[r2SCAN] Ca4Cu3Mn2O4S4 (Ibam), (001)-oriented surface: vacuum work function = 4.42 eV
[Ziman's formula (on r2SCAN's electron-phonon coupling, with PBEsol's spin-orbit correction)] SSb2Sc3 (P-3m1): temperature coefficient of resistivity (TCR) due to electron-phonon scattering at room temperature = 0.370 % per K
[HSEsol] InAl2N3 (Cmc21) (remark: without LO-TO splitting): highest phonon wavenumber at q = 0 (without LO–TO splitting) = 737 cm-1
[r2SCAN] Ga2O7Si2 (P-1), temperature: 300: r2SCAN Boltzmann-transport lattice thermal conductivity κ_l along the best-conducting direction at room temperature = 16.50 W/m·K, lattice contribution to the thermal conductivity at room temperature (directional average, single isotope per element, r2SCAN + BTE) = 14.20 W/m·K, four-phonon scattering rate of heat-carrying phonons normalized to their total rate at room temperature (Boltzmann equation, r2SCAN functional) = 8.0 %, mean free path above which phonons carry half of the heat at room temperature (Boltzmann transport, r²SCAN) = 91.7 nm, aa component of the lattice thermal conductivity tensor at room temperature (BTE with r2SCAN force constants) = 15.74 W/m·K, phonon thermal conductivity along b at room temperature from r²SCAN Boltzmann transport calculations = 12.22 W/m·K
[perturbation theory (r2SCAN)] 10H-silicon carbide (P3m1): ion-clamped dielectric constant passed to AMSET = 6.6
[HSE06] GeInS3 (P-31m): calculated smallest direct gap = 2.82 eV, calculated fundamental gap including spin–orbit effects = 2.35 eV, ρ_calc = 3.57 g/cm^3, energy above the convex hull of competing phases = 19 meV/atom
[G0W0 with spin-orbit coupling] CdMg2S2Se (Cmc2_1): calculated electronic band gap = 4.07 eV
[Boltzmann equation in r2SCAN+rVV10] BiScO4 (P2/c): ratio of coherence conductivity κ_c to total lattice thermal conductivity κ_L at room temperature (BTE with the r2SCAN functional) = 2.48 %, lattice thermal conductivity anisotropy ratio κ_max/κ_min at room temperature (BTE, r2SCAN) = 1.23, κ_lat along the lowest-conductivity axis (T = 300 K, BTE, r²SCAN) = 10.23 W/m·K, mean relative phonon linewidth at room temperature (BTE, r2SCAN) = 1.25 %, lattice thermal conductivity (κ_xx + κ_yy + κ_zz)/3 at room temperature (r2SCAN, BTE) = 11.55 W/m·K
[PBEsol] HfSn (P213): V/N = 21.9 Å³/atom [experiment: volume = 21.88 Å³/atom (diffraction)]
[r2SCAN] CoMn2 (Cmcm): net magnetic moment μ = 0.00 μB/atom
[r2SCAN] MnMo5 (P4/mmm), (102)-oriented surface: vacuum work function = 4.35 eV
[r2SCAN] YPd7As2 (I4/mmm), (103) surface: surface energy per unit area = 1.20 J m-2
[r2SCAN] AlN2Ti3 MAX phase: formation energy from the elements = -1.51 eV per atom
[r2SCAN] KPZn (P6_3/mmc), (11-23)-oriented surface: surface energy per unit area = 0.55 J m-2
[r2SCAN] monoclinic Cu2SiS3 (Cc): G = 39 GPa, E = 103 GPa
[r2SCAN, with PBEsol+U's ε∞] Cd3MnTe4 (I-42m): ω_max(Γ) with LO–TO splitting = 193 cm-1, static birefringence Δn(0) = 0
[r2SCAN+rVV10] Ba2Bi (I4/mmm): V/N = 44.4 Å³/atom
[r2SCAN+rVV10, from the Fermi surface] Ba2Bi3 (Immm): average plasma frequency = 3.73 eV
[r2SCAN] AlCo2Mn (Fm-3m): mean imaginary relative permittivity ε″ due to interband transitions in the 800–2500 nm range = 26.9, ⟨σ_abs⟩/V over the 700–1350 nm band for a small sphere in H₂O = 5.6 μm² per μm³, ⟨σ_abs⟩/V over the 400–700 nm band for a small sphere in H₂O = 7.4 μm² per μm³
[r2SCAN] Hf5Ru3 (P4/mmm), (104) surface: vacuum work function = 4.42 eV
[perturbation theory (r2SCAN)] Bi3InTe6 (R3m): ion-clamped dielectric constant passed to AMSET = 22.3
[r2SCAN+rVV10] AsGeIr (Pmn2_1) (remark: without spin-orbit coupling): calculated electronic band gap = 0.05 eV
[r2SCAN+U] Fe4Ti2O9 (P1): G = 72 GPa, E = 192 GPa
[r2SCAN] ClGe2La3 (Immm): V/N = 29.7 Å³/atom
[r2SCAN] ZrGe2 (Cmcm): G = 80 GPa, E = 194 GPa
[r2SCAN+rVV10] Mg(OH)F (magnesium hydroxyfluoride) (Pnma), (001)-oriented surface: surface energy per unit area = 0.72 J m-2
[r2SCAN's bands fitted to HSE06's (with spin-orbit coupling)] chalcopyrite zinc tin arsenide: HSE06+SOC band gap of the bands used = 0.86 eV
[r2SCAN, for the best-conducting or the mean polarisation] GeMn2Ni5 (P4/mmm): first plasmon energy E_p (best-conducting or mean polarisation) = 14.91 eV
[HSE06] Gd2NbO7Sc (Imma): calculated electronic band gap = 4.14 eV
[r2SCAN+rVV10] Au2Ga2In (P6_3/mmc): ρ_calc = 10.85 g/cm^3, energy above the convex hull of competing phases = -14 meV/atom, cohesive energy E_c = 3.52 eV per atom, density of states at the Fermi energy = 0.31 per eV per atom
[Boltzmann equation in the hybrid HSE06] Ba3In2P4 (C2/c): off-diagonal fraction κ_OD/κ_L at room temperature from phonon Boltzmann transport at the HSE06 level = 10.72 %, κ_ph anisotropy ratio (max/min, 300 K, HSE06-BTE) = 1.22, κ_L along the lowest-κ_L direction (HSE06, 300 K) = 1.12 W/m·K, HSE06-BTE average phonon linewidth normalized by frequency at room temperature = 2.32 %, average κ_L at room temperature (HSE06, BTE) = 1.26 W/m·K
[PBEsol] Al2Cu3Pd4 (I4/mmm): net magnetic moment μ = 0.00 μB/atom